DFT results

At the DFT-r2SCAN level, monoclinic Al₂LaO₁₂Y₅ in Cm shows an enthalpy of formation of -3.8 eV/atom. According to PET-OMat-S (machine-learned potential), a (110)-oriented monoclinic Pb₆S₃SeTe₂ surface in P2/m (11.5 Å slab) has a specific surface energy of 0.3 J/m2. At the PBE+D3(BJ) level, orthorhombic tridymite (O₂Si) in C222₁ shows a computed minimum direct energy gap of 5.570 eV. In experiments on O2Si (P42/mnm), the optical gap is 8.75 eV (single crystal, 290 K, optical absorption threshold). According to DFT (LDA), a thin film exposing the (112̄0) face of BBeZr (slab thickness of about 8 Å, indexed in the ordered cell, Be atoms nearest the surface replaced with Ga) has a density of electronic states g(E) within roughly 0.2 eV on either side of the Fermi level of 0.503 states/eV per atom. According to DFT-r2SCAN, the (001) surface of rutile MgF2 in P42/mnm (4.5 Å film) has a specific surface energy of 1.3 J/m2. At the DFT-PBEsol level, PbSb2O6 in P-31m shows an enthalpy of formation of -1.5 eV/atom. According to DFT (LDA), a (001)-oriented rock-salt PbS surface (14.8 Å slab) (remark: doubtful: it includes the strain energy of another functional's geometry) has a specific surface energy of 0.3 J/m2. According to DFT (LDA), a (110)-oriented orthorhombic HfO₄Ti surface in Pmc2₁ (7.1 Å slab) has an ionization potential of 7.9 eV. According to PBEsol+D3(BJ), Te substituting for I (next to 2 Cd) in CdHgI4 in P-4m2 (25% Te) (remark: doubtful) has a total spin moment per cell of 0.291 μ_B and a highest spin magnetic moment among all atomic sites of 0.141 μ_B. According to DFT-r2SCAN, N substituting for O (next to 2 Mg and 4 Zn) in MgZn3O4 in Pm-3m (1 in 16) has a substitution energy E_sub of 5.0 eV. At the DFT-PBE level, rhombohedral Hf₃La₄O₁₄Zr in R3̄m shows a volume per atom of 14 A^3/atom. According to PBEsol+D3, a two-dimensional (2D) nanosheet of CdCl2-type Cl₂Mg (1-layer-thick film) has an ionization potential of 8.5 eV.